Computed values

Formula & Symmetry & System & Theory & Remark & Result & observed \\
\hline
TlSrHg2 & Fm-3m & - & DFT (PBEsol) & without LO-TO splitting & highest Γ-point phonon frequency 114 1/cm & - \\
BaSnO2 & P4mm & - & r2SCAN+rVV10 & doubtful: it includes the strain energy of another functional's geometry & formation energy from the elements -2.12 eV per atom & - \\
GST124 & - & freestanding sheet & DFT (PBE) & doubtful & VBM depth below vacuum 4.58 eV & - \\
tungstenite (tungsten disulphide) & P6$_3$/mmc, no. 194 & - & rev-vdW-DF2 & - & frequency of the lowest Γ-point optical mode (negative values denote imaginary frequencies) 26.40 1/cm & - \\
β-germanium monotelluride & - & - & r2SCAN meta-GGA & - & arithmetic mean of the Voigt and Reuss shear moduli 45.88 GPa; Hill-averaged Young's modulus 106.9 GPa; single-crystal elastic constant C11 162.2 GPa; single-crystal elastic constant C12 -1.40 GPa; single-crystal elastic constant C44 30.52 GPa & GeTe (R3m): shear modulus = 20 GPa (resonant ultrasound spectroscopy at room temperature), Young's modulus = 50.9 GPa (resonant ultrasound spectroscopy at room temperature) \\
Ti$_2$Hf$_2$N$_3$ & R3m, no. 160 & - & MACE-MPA-0 (machine-learned potential) & - & single-crystal elastic constant C44 67.72 GPa; Poisson's ratio (Voigt–Reuss–Hill average) 0.299; polycrystalline P-wave velocity 6.121 km/s; polycrystalline transverse sound velocity 3.276 km/s; θ$_D$^el 475.2 K & - \\
HfSSe & P2/m, no. 10 & - & DFT-LDA & - & calculated minimum direct band gap 0.449 eV & - \\
MnBiSbTe4 & - & sheet, +2.4% biaxial strain in its plane & DFT (PBE) & - & total magnetic moment per atom 0.71 μ_B/atom & - \\